Calculated properties

| formula | space group | system | theory | result | experimental value |
|---|---|---|---|---|---|
| AlGa3P2As2 | No. 38 | under uniaxial strain of -1.2% in the [010] direction | PBE | a-axis lattice constant 3.977 Å; lattice parameter b 7.854 Å; cell length c 11.30 Å; volumetric mass density 4.214 g/cc; average nearest-neighbor distance 2.411 Å; d_min(Al–first shell) 2.397 Å | - |
| WCoSi | Amm2 | +0.8% uniaxial strain along [010] | PBE | a-axis lattice constant 7.544 Å; lattice parameter b 4.883 Å; cell length c 8.087 Å; volumetric mass density 12.08 g/cc; average nearest-neighbor distance 2.422 Å; d_min(Co–first shell) 2.258 Å | - |
| Ag4ScKO4 | No. 119 | under 20 GPa pressure | r2SCAN | a-axis lattice constant 5.012 Å; cell length c 10.25 Å; volumetric mass density 7.473 g/cc; average nearest-neighbor distance 2.063 Å; d_min(Ag–first shell) 2.064 Å; distance from Ag to its farthest first-shell neighbor 2.129 Å | - |
| Au2PTe3I2 | No. 6 | - | PBE | a-axis lattice constant 4.585 Å; lattice parameter b 4.067 Å; cell length c 13.15 Å; volumetric mass density 7.194 g/cc; average nearest-neighbor distance 2.818 Å; lattice angle β of the conventional cell 91.68 degrees | - |
| Fe2Co3Ni | Cm | - | PBE | a-axis lattice constant 8.419 Å; lattice parameter b 4.006 Å; cell length c 4.915 Å; volumetric mass density 8.519 g/cc; average nearest-neighbor distance 2.403 Å; lattice angle β of the conventional cell 125.3 degrees | - |
| layered perovskite Nb2LaLiO7 | No. 119 | - | LDA | a-axis lattice constant 3.837 Å; cell length c 19.13 Å; volumetric mass density 5.232 g/cc; average nearest-neighbor distance 1.991 Å | - |
| diiodine pentoxide | No. 14 | (010)-plane biaxial strain: +1.5% | r2SCAN | a-axis lattice constant 11.20 Å; lattice parameter b 5.018 Å; cell length c 8.359 Å; volumetric mass density 4.941 g/cc; average nearest-neighbor distance 1.815 Å; d_min(O–first shell) 1.775 Å | I2O5 (P21/c): a = 11.036, b = 5.063, c = 8.135 Å (diffraction, on the paper's own axes); unstrained I2O5 (P21/c): density = 4.98 g/cm³ (298 K) |
| Be4TeSe3 | P-43m | - | r2SCAN | a-axis lattice constant 5.296 Å; volumetric mass density 4.477 g/cc; average nearest-neighbor distance 2.280 Å | - |